Simulation summary

In the lab, Ti2Ag (I4/mmm) shows a formation enthalpy of -6.901 kJ/mol (powder, direct synthesis calorimetry).
Task: estimate the DFT (LDA) result for Ti2Ag (I4/mmm).
Answer: E_f -0.09 eV per atom

Task: estimate the PET-OMAD-S (machine-learned potential) result for Al substituting for In in ScInZr2N4 (R3m) (1 in 4).
Answer: substitutional energy -2.46 eV

Q: What does PET-OMat-S (machine-learned potential) give for ScNiSi (Pnma)?
A: The E_f is -0.88 eV per atom.

Q: What does DFT (LDA) give for Pt substituting for Cu in NiCuAl2 (P4/mmm) (25% Pt)?
A: The near-Fermi-level density of states (DOS, window half-width ≈ 0.4 eV) is 0.263 states/eV per atom.